According to r2SCAN+D3(BJ), TiZrS₄ (P3̄m1, no. 164) (+1.2% biaxial strain in the (0001) plane) has a lattice constant a of 3.591 Å, a lattice constant c of 22.86 Å, a density of 3.477 g/cm³, a mean distance to the nearest neighbour of 2.504 Å, a shortest distance from Zr to its first shell of neighbours of 2.546 Å and a longest distance from Zr to its first shell of neighbours of 2.546 Å. At the PBEsol level, GeSi3O8 (C2) (-0.8% biaxial strain in the (100) plane) shows a lattice constant a of 7.119 Å, a lattice constant b of 7.053 Å, a lattice constant c of 6.954 Å, a density of 2.710 g/cm³, a mean distance to the nearest neighbour of 1.634 Å and a shortest distance from Ge to its first shell of neighbours of 1.741 Å. At the PBEsol level, Na₂CuCl₃ (P3̄m1, no. 164) shows a lattice constant a of 3.814 Å, a lattice constant c of 9.269 Å, a density of 3.070 g/cm³, a mean distance to the nearest neighbour of 2.657 Å, a shortest distance from Cu to its first shell of neighbours of 2.554 Å and a longest distance from Cu to its first shell of neighbours of 2.554 Å. According to rev-vdW-DF2, orthorhombic SiSe₂ (Ibam, no. 72) has a lattice constant a of 5.974 Å, a lattice constant b of 9.422 Å, a lattice constant c of 5.897 Å, a density of 3.723 g/cm³, a mean distance to the nearest neighbour of 2.307 Å and a shortest distance from Si to another atom of 2.307 Å. Experiment gives it a = 5.998 Å (structure determination, on the paper's own axes) and a density of 3.65 g/cm³. According to PBE, PtPdGe₂ (Pmn2₁, no. 31) (at 2.5 GPa) has a lattice constant a of 3.663 Å, a lattice constant b of 5.784 Å, a lattice constant c of 6.197 Å, a density of 11.30 g/cm³, a mean distance to the nearest neighbour of 2.505 Å and a shortest distance from Pd to its first shell of neighbours of 2.499 Å. According to PBEsol, ThGa2 (P6/mmm) (+1.5% biaxial strain in the (0001) plane) has a lattice constant a of 4.283 Å, a lattice constant c of 4.128 Å, a density of 9.405 g/cm³, a mean distance to the nearest neighbour of 2.722 Å, a shortest distance from Ga to its first shell of neighbours of 2.473 Å and a longest distance from Ga to its first shell of neighbours of 2.473 Å. As measured, unstrained ThGa2 (P6/mmm) has a = 4.249, c = 4.253 Å (diffraction). According to PBEsol, TlGaPAs (P3m1, no. 156) (+1% uniaxial strain along [0001]) has a lattice constant a of 4.086 Å, a lattice constant c of 6.903 Å, a density of 6.324 g/cm³, a mean distance to the nearest neighbour of 2.497 Å, a shortest distance from P to its first shell of neighbours of 2.460 Å and a longest distance from P to its first shell of neighbours of 2.603 Å. According to PBEsol, MnPtTe₂ (Pmma, no. 51) (+2% uniaxial strain along [100]) has a lattice constant a of 5.626 Å, a lattice constant b of 4.111 Å, a lattice constant c of 7.201 Å, a density of 10.07 g/cm³, a mean distance to the nearest neighbour of 2.752 Å and a shortest distance from Mn to its first shell of neighbours of 2.736 Å. According to PBE, EuGa₄ (I4/mmm, no. 139) (+4.5% biaxial strain in the (001) plane) has a lattice constant a of 4.630 Å, a lattice constant c of 10.22 Å, a density of 6.531 g/cm³, a mean distance to the nearest neighbour of 2.752 Å, a shortest distance from Eu to its first shell of neighbours of 3.448 Å and a longest distance from Eu to its first shell of neighbours of 3.504 Å. When unstrained EuGa4 (BaAl4-type tetragonal, I4/mmm) is measured, a = 4.396, c = 10.661 Å (300 K, powder XRD). According to PBE+U, Sr4TiV2O10 (I4/mmm) has a lattice constant a of 3.968 Å and a lattice constant c of 27.81 Å. According to rVV10, Pb₂SnI₆ (P3̄m1, no. 164) (+3% biaxial strain in the (0001) plane) has a lattice constant a of 4.723 Å, a lattice constant c of 20.17 Å, a density of 5.517 g/cm³, a mean distance to the nearest neighbour of 3.285 Å, a shortest distance from Sn to its first shell of neighbours of 3.264 Å and a longest distance from Sn to its first shell of neighbours of 3.264 Å. According to rev-vdW-DF2, GeSb2Se2Te2 (R3m) (-1.6% biaxial strain in the (0001) plane) has a lattice constant a of 4.095 Å, a lattice constant c of 40.62 Å, a density of 6.159 g/cm³, a mean distance to the nearest neighbour of 2.863 Å, a shortest distance from Te to its first shell of neighbours of 2.797 Å and a longest distance from Te to its first shell of neighbours of 3.174 Å. At the PBEsol level, BaSiO₃ (Amm2, no. 38) (+1% biaxial strain in the (001) plane) shows a lattice constant a of 3.224 Å, a lattice constant b of 6.397 Å, a lattice constant c of 6.464 Å, a density of 5.317 g/cm³, a mean distance to the nearest neighbour of 1.870 Å and a shortest distance from O to its first shell of neighbours of 1.621 Å. In the lab, unstrained BaSiO3 (P212121) shows a density of 4.4 g/cm³. At the LDA level, WTiO₄ (Cmmm, no. 65) (+1.5% uniaxial strain along [001]) shows a lattice constant a of 6.543 Å, a lattice constant b of 6.757 Å, a lattice constant c of 2.857 Å, a density of 7.774 g/cm³, a mean distance to the nearest neighbour of 1.954 Å and a shortest distance from W to its first shell of neighbours of 1.940 Å. According to PBEsol, Pd₂GeSi (Pmc2₁, no. 26) (-2% uniaxial strain along [001]) has a lattice constant a of 3.558 Å, a lattice constant b of 6.161 Å, a lattice constant c of 5.508 Å, a density of 8.626 g/cm³, a mean distance to the nearest neighbour of 2.441 Å and a shortest distance from Pd to its first shell of neighbours of 2.406 Å. At the PBE level, TaWC₂ (R3̄m, no. 166) (-3% biaxial strain in the (10-10) plane) shows a lattice constant a of 3.172 Å, a lattice constant c of 14.85 Å, a density of 15.41 g/cm³, a mean distance to the nearest neighbour of 2.172 Å, a shortest distance from W to its first shell of neighbours of 2.168 Å and a longest distance from W to its first shell of neighbours of 2.203 Å.